Computed values

| formula | space group | case | theory | remark | result | experiment |
|---|---|---|---|---|---|---|
| Ba2TeSe2 | I4/mmm | - | DFT (r2SCAN) | - | photon energy at which the absorption coefficient reaches 10 μm⁻¹ 2.328 eV; reflectivity at 589 nm 29.54 %; 589 nm refractive index 3.374; extinction coefficient κ (λ = 589 nm) 0.149; 193 nm refractive index 1.820; extinction coefficient κ (λ = 193 nm) 1.582 | - |
| rock-salt SrO | Fm-3m | +3% (110) biaxial strain | PET-OMAD-S (machine-learned potential) | - | E_strained − E_unstrained 16.28 meV atom⁻¹; mean biaxial stress (tension positive) 5.082 GPa | - |
| MgSiO3 | Pbca | +1.5% shear strain between [010] and [001] | DFT-PBEsol | - | lowest zone-center optical phonon frequency (negative if imaginary) 80.90 cm⁻¹; relative permittivity εr (electronic contribution, averaged over directions) 2.923; long-wavelength refractive index n∞ averaged over polarisation directions 1.710 | unstrained MgSiO3 (Pbca): electronic permittivity = 2.66 (along c, 60 K, polarised infrared reflectance); unstrained MgSiO3 (enstatite, Pbca): refractive index = 1.659 (at 589 nm, mean index) |
| β-cristobalite SiO2 | I-42d | - | DFT-PBEsol | - | Hill shear modulus 28.37 GPa; VRH Young's modulus 59.23 GPa; elastic modulus C11 81.98 GPa; elastic modulus C12 -41.78 GPa; elastic modulus C13 13.00 GPa | SiO2 (P3121): shear modulus = 44.3 GPa (295 K, Voigt-Reuss-Hill average of measured elastic constants); SiO2 (amorphous): Young's modulus = 73 GPa (bulk) |
| K2H4SnS2O10 | P-1 | - | DFT-PBEsol | doubtful | average electron effective mass 1.90 m0 | - |
| SnZnSe2 | P3m1 | external pressure of 4 GPa | HSE06+D3(BJ) | - | calculated Eg^dir 0.775 eV | - |
| CaAg2GeS4 | I-42m | -1.5% uniaxial strain along [001] | hybrid DFT (HSE06) | - | cell parameter a 7.020 angstrom; unit-cell parameter c 7.065 angstrom; ρ_calc 4.356 g/cm³; average nearest-neighbor distance ⟨dNN⟩ 2.396 angstrom; minimum first-shell distance around S 2.211 angstrom; longest S bond length in the first coordination shell 2.211 angstrom | - |
| W3Ir2Ni | P4/mmm | - | DFT (r2SCAN) | - | bulk modulus 329 GPa | - |
| Ti2W10Al3Cu | Fmm2 | - | r²SCAN+D3(BJ)-ATM | - | average DOS within approximately ±0.4 eV of the Fermi level 0.739 states/eV per atom | - |
| Ti9Al3CN2 | P-3m1 | - | DFT-PBEsol | - | ΔHf -0.91 eV/atom | - |
| NaCuMnSe2 | Cm | +1.6% biaxial strain parallel to (001), zero out-of-plane strain | MACE-MPA-0 (machine-learned potential) | - | E_strained − E_unstrained 3.032 meV atom⁻¹; mean biaxial stress (tension positive) 1.372 GPa | - |
| La2PdZnO6 | R-3 | - | PBEsol+SOC | - | hole effective mass mh* harmonically averaged over directions 2.331 m0 | - |